1. Y6N5F (space group C2/m): DFT-r2SCAN single-crystal elastic constant C11 287 GPa, single-crystal elastic constant C12 75.7 GPa, single-crystal elastic constant C13 81.0 GPa, single-crystal elastic constant C22 293 GPa, single-crystal elastic constant C23 81.5 GPa, single-crystal elastic constant C33 290 GPa
2. Zr3Tc2Al (space group P4/mmm, tetragonal): DFT-r2SCAN average interband contribution to Im(ε) in the 800–2500 nm range 21
3. La3Cu4P4 (space group Immm, orthorhombic): DFT-r2SCAN average partial charge on lanthanum by Bader partitioning 1.48 e, average partial charge on copper by Bader partitioning -0.05 e, average partial charge on phosphorus by Bader partitioning -1.06 e
4. SrPb2CrCl8 (space group P2/m): r2SCAN+U+rVV10 centroid of the occupied Cl 3p PDOS (E_VBM = 0) -3.44 eV
5. ScPd2Zn (space group Fm-3m, cubic): DFT-r2SCAN cell volume per atom 15.8 Å³/atom
6. RbCeMnTe3 (space group Cmcm): r2SCAN+rVV10 me* along c 12 mₑ
7. CsFe2Se3 (space group Cmcm, orthorhombic): r2SCAN+rVV10 average partial charge on cesium by Bader partitioning 0.81 e, average partial charge on iron by Bader partitioning 0.86 e, average partial charge on selenium by Bader partitioning -0.84 e
8. Rb2KMg3H9 (space group R-3m, rhombohedral): r2SCAN shifted to the HSE06 gap ordinary-ray index of refraction at a wavelength of 589 nm 1.76, refractive index along the c axis at 589 nm 1.79
9. Ag4Ga3Al (space group C2/m, monoclinic): DFT-r2SCAN Al 3p orbital occupancy per atom 2.3, mean energy of the filled aluminum 3p states measured from the Fermi level -4.15 eV
10. CaLaNi4In2 (space group Pmm2, orthorhombic): DFT-r2SCAN interband imaginary permittivity ε″ at 0.5 eV 70, interband imaginary permittivity ε″ at 0.75 eV 59, interband imaginary permittivity ε″ at 1 eV 37, interband imaginary permittivity ε″ at 1.25 eV 28, interband imaginary permittivity ε″ at 1.5 eV 21, interband imaginary permittivity ε″ at 2 eV 15
11. PdAsSe (space group P21/c, monoclinic): DFT-r2SCAN interband imaginary permittivity ε″ at 0.5 eV 61, interband imaginary permittivity ε″ at 0.75 eV 38, interband imaginary permittivity ε″ at 1 eV 20, interband imaginary permittivity ε″ at 1.25 eV 18, interband imaginary permittivity ε″ at 1.5 eV 17, interband imaginary permittivity ε″ at 2 eV 18
12. TlMnPuCl6 (space group P-31c, trigonal): r2SCAN+U average partial charge on thallium by Bader partitioning 0.81 e, average partial charge on manganese by Bader partitioning 1.47 e, average partial charge on plutonium by Bader partitioning 2.07 e, average partial charge on chlorine by Bader partitioning -0.72 e
13. CaMg2Rh3O8 (space group R3m, rhombohedral): DFT-r2SCAN ħω_p 0.34 eV, root mean square (RMS) electron velocity on the Fermi surface 1.06 ×10⁵ m/s, ρλ 451 ×10⁻¹⁶ Ω m², ħω_p,min 0.05 eV, maximum plasma energy ħω_p 0.42 eV, ρ × λ (best axis) 303 ×10⁻¹⁶ Ω m²
14. CuZnPdF6 (space group P-31c, trigonal): DFT-r2SCAN density ρ 5.30 g/cm^3
15. Ba8PtO2 (space group C2/m, monoclinic): r2SCAN+rVV10 single-crystal elastic constant C11 16.2 GPa, single-crystal elastic constant C12 10.0 GPa, single-crystal elastic constant C13 6.0 GPa, single-crystal elastic constant C22 12.6 GPa, single-crystal elastic constant C23 6.9 GPa, single-crystal elastic constant C33 22.2 GPa
16. NbPt9Cu2 (space group P4/mmm, tetragonal): DFT-r2SCAN electric field gradient Vzz at Nb -0.70 ×10²¹ V/m², asymmetry parameter of the electric field gradient at Nb 0.00, magnitude of e²qQ/h at the Nb site 5.38 MHz, highest NQR transition frequency for Nb 0.896 MHz, electric field gradient Vzz at Cu 0.47 ×10²¹ V/m², asymmetry parameter of the electric field gradient at Cu 0.00
17. Fe3B2 (space group Immm, orthorhombic): DFT-r2SCAN (remark: metallic, and in good metals electrons carry most of the heat) bulk modulus divided by modulus of rigidity 1.82, longitudinal elastic wave velocity (vl) 7.36 km/s, vt 4.15 km/s, average sound velocity 4.62 km/s, Debye temperature (ΘD) 662 K, minimum lattice contribution to the thermal conductivity 2.0 W/mK
18. PbO-type FeSe: r2SCAN+rVV10 slope of Eg versus pressure -65.9 meV/GPa, calculated derivative of the band gap with respect to ln V 1.63 eV, calculated hydrostatic deformation potential of the lowest direct gap (dE/d ln V) 1.40 eV, volume dependence of the magnetic moment, ∂ln m/∂ln V 0.19, hydrostatic bulk modulus 24.7 GPa [experimental value: bulk modulus 30 GPa (tetragonal, high-pressure X-ray diffraction)]
19. Rb2SrI2Cl2 (space group I4/mmm, tetragonal): r2SCAN + spin-orbit coupling valence-band spin-splitting energy 0.00 meV, coefficient α of the SOC-induced valence-band spin splitting 0.00 eV Å, conduction-band spin splitting Δc 0.00 meV, SOC-induced spin-splitting parameter α (conduction band) 0.00 eV Å
20. HfVZn4 (space group F-43m, cubic): r2SCAN + spin-orbit coupling μ₀M_spin 0.36 T
21. Tl2CeS3 (space group C2/m): r2SCAN+rVV10 shifted to the HSE06 gap principal refractive index at 589 nm (axis inclined 3° to c) 3.17, nb(589 nm) 3.27, refractive index at 589 nm nearly normal to the bc plane 3.44
22. CaAl2SiO6 (space group Cc, monoclinic): r2SCAN + spin-orbit coupling valence-band spin-splitting energy 1 meV, conduction-band spin splitting Δc 0.00 meV
23. EuOsRhB2 (space group F222, orthorhombic), 189Os Mössbauer spectroscopy: DFT-r2SCAN δ(Os) relative to the ¹⁸⁹Ir source -1.13 mm/s
24. La2Ir4ZnSi3 (space group P-4m2, tetragonal): DFT-r2SCAN La 5d partial density of states at the Fermi level per eV per La atom 0.89, La 4f partial density of states at the Fermi level per eV per La atom 0.11, Ir 5d partial density of states at the Fermi level per eV per Ir atom 0.45, Zn 3d partial density of states at the Fermi level per eV per Zn atom 0.022, Si 3p partial density of states at the Fermi level per eV per Si atom 0.51